r2SCAN run on Nb₅Ba₂O₉ (No. 123) finished: lattice constant a = 4.179 Å, lattice constant c = 12.25 Å; vs lab value: a = 4.17, c = 12.228 Å (diffraction)
r2SCAN run on Tl₂CSe₂S (No. 9) (remark: doubtful) finished: lattice constant a = 11.20 Å, lattice constant b = 6.872 Å